Simulation summary

Within rSCAN, Pt$_6$Si$_2$Ge in P$\bar{6}$, no. 174 (remark: doubtful: it includes the strain energy of another functional's geometry) is found to have a ΔH$_f$ of -0.55 eV/atom. Within DFT-PBE, TaNbN2 in P-6m2 is found to have a lowest zone-centre optic mode frequency (negative when imaginary) of 141.6 cm-1. The (11$\bar{2}$0) surface plane of rosiaite (PbSb$_2$O$_6$) (8.1 Å thick) was studied in DFT-PBE, where its calculated energy gap equals 2.25 eV. Experiment gives PbSb2O6 (P-31m) an optical gap of 3.54 eV (taking the edge as indirect, at an unstated temperature, by diffuse reflectance, on a powder). InSc$_2$Y$_2$N$_5$ in C2/m, no. 12 was studied in DFT-PBE, where its cell parameter a equals 10.94 Å, its unit-cell edge length b equals 3.339 Å and its cell length c equals 8.193 Å.